Computed values

Q: What does PBEsol give for neutral Ge on the Ga site in GaCaGe in P6₃/mmc, #194 (36-atom supercell)?
A: The mean density of states in a window of roughly ±0.4 eV centred on EF is 0.234 states/eV per atom.

Task: estimate the PBE result for VSi₃C₄ in P3m1, #156.
Answer: mean density of states in a window of roughly ±0.4 eV centred on EF 0.254 states/eV per atom, spin polarization near the Fermi level 9.46 % and largest local magnetic moment (spin contribution) 0.369 μB

Q: What does LDA+SOC give for ZrTi₂S₃Se₃ in P3m1, #156?
A: The mean density of states in a window of roughly ±0.4 eV centred on EF is 0.297 states/eV per atom.

Q: What does PBE give for substitutional Bi on the Te site in manganese ditelluride in Pa-3, #205 (with 12.5% bismuth)?
A: The mean density of states in a window of roughly ±0.4 eV centred on EF is 0.662 states/eV per atom, the spin polarization near the Fermi level is -18.62 %, the total spin moment ms of the cell is 13.45 μB and the largest local magnetic moment (spin contribution) is 3.587 μB.

Q: What does PBE give for Mn substituting for Ti in TiNb2CN2 in P-3m1 (1 in 4)?
A: The mean density of states in a window of roughly ±0.4 eV centred on EF is 0.415 states/eV per atom, the spin polarization near the Fermi level is -0.67 %, the total spin moment ms of the cell is 4.072 μB and the largest local magnetic moment (spin contribution) is 3.816 μB.

Q: What does PBEsol give for Pt3PdSi4 in Pm?
A: The mean density of states in a window of roughly ±0.4 eV centred on EF is 0.244 states/eV per atom.

Q: What does vdW-DF-cx give for TiNbBa₂O₆ in P4/mmm, #123?
A: The mean density of states in a window of roughly ±0.4 eV centred on EF is 0.200 states/eV per atom.

Q: What does PBEsol give for MoHfN₂ in P-6m2, #187?
A: The mean density of states in a window of roughly ±0.4 eV centred on EF is 0.421 states/eV per atom.

Task: estimate the LDA result for a freestanding sheet of Re₂WS₆.
Answer: mean density of states in a window of roughly ±0.4 eV centred on EF 0.588 states/eV per atom

Task: estimate the r2SCAN result for substitutional Pb on the In site (next to 4 Sb) in In₃PSb₂ in P3m1, #156 (1/12 substitution).
Answer: mean density of states in a window of roughly ±0.4 eV centred on EF 0.122 states/eV per atom

Task: estimate the GFN1-xTB (tight binding) result for a neutral missing S atom (site 3 of 3) in Ti₃LiS₆ in P-3m1, #164 (40-atom supercell) (remark: doubtful: it relaxed to a cell whose proportions differ from the given one's by over 8%).
Answer: mean density of states in a window of roughly ±0.4 eV centred on EF 0.961 states/eV per atom

Task: estimate the PBEsol result for C substituting for N in WN in P63mc (1 in 18).
Answer: mean density of states in a window of roughly ±0.4 eV centred on EF 0.654 states/eV per atom

Q: What does PBE give for WHfN₂ in P-6m2, #187?
A: The mean density of states in a window of roughly ±0.4 eV centred on EF is 0.192 states/eV per atom, the polycrystalline shear modulus in the Voigt-Reuss-Hill approximation is 195.8 GPa, the E_Hill is 482.2 GPa, the elastic modulus C11 is 566.4 GPa, the elastic modulus C12 is 177.6 GPa and the elastic modulus C13 is 149.2 GPa.

Experiment gives Co4YB (P6/mmm) an ordered moment of 0.6 μB (powder, for Co, neutron diffraction).
Task: estimate the PBE result for Co₄YB in P6/mmm, #191.
Answer: mean density of states in a window of roughly ±0.4 eV centred on EF 1.126 states/eV per atom, spin polarization near the Fermi level -50.16 % and largest local magnetic moment (spin contribution) 1.504 μB

Q: What does PBE give for Si₄GeC₃ in P3m1, #156?
A: The mean density of states in a window of roughly ±0.4 eV centred on EF is 0.216 states/eV per atom.

Task: estimate the LDA result for ordered Ta₀.₆Nb₀.₄ in C2/m, #12.
Answer: mean density of states in a window of roughly ±0.4 eV centred on EF 1.262 states/eV per atom

Task: estimate the r2SCAN+rVV10 result for substitutional In on the Ta site in SnTaSe₄ in P-3m1, #164 (1/4 substitution).
Answer: mean density of states in a window of roughly ±0.4 eV centred on EF 0.224 states/eV per atom

Q: What does LDA give for ordered Ta₀.₅Nb₀.₅S₂ in P-3m1, #164?
A: The mean density of states in a window of roughly ±0.4 eV centred on EF is 0.473 states/eV per atom.

Task: estimate the PBEsol result for substitutional Zn on the Si site (next to 2 Ge, 3 Mo, 3 Si and 2 W) in MoW₂Ge₂Si₄ in Cm, #8 (1/12 substitution).
Answer: mean density of states in a window of roughly ±0.4 eV centred on EF 0.244 states/eV per atom

Q: What does PBEsol give for ordered Sn₀.₂₅Si₀.₂₅Ge₀.₅ in P-4m2, #115?
A: The mean density of states in a window of roughly ±0.4 eV centred on EF is 0.058 states/eV per atom, the polycrystalline shear modulus in the Voigt-Reuss-Hill approximation is 40.79 GPa, the E_Hill is 101.2 GPa, the enthalpy of mixing ΔH_mix from the F-43m end members SiGe and SnGe is 40.66 meV atom⁻¹, the Poisson's ratio νH in the Hill approximation is 0.240 and the vL (polycrystal) is 4.932 km s⁻¹.

Q: What does PBEsol give for a neutral missing Ta atom in TaSTe in I-4m2, #119 (24-atom supercell)?
A: The mean density of states in a window of roughly ±0.4 eV centred on EF is 0.510 states/eV per atom.

Q: What does SCAN give for ordered Hf₀.₅Ti₀.₅Si in P2₁/m, #11 (-0.8% biaxial strain in the (001) plane, indexed on the ordered cell) (remark: doubtful: the average over energy may be far from the value at the Fermi level itself, and can even change the other way)?
A: The mean density of states in a window of roughly ±0.4 eV centred on EF is 0.318 states/eV per atom.

Task: estimate the LDA (VWN) result for Ni₂PdPtGe₄ in Pm, #6.
Answer: mean density of states in a window of roughly ±0.4 eV centred on EF 0.302 states/eV per atom

Q: What does SCAN give for As substituting for Te (site 2 of 4) in MoTe2 in P21/m (12.5% As)?
A: The mean density of states in a window of roughly ±0.4 eV centred on EF is 0.348 states/eV per atom.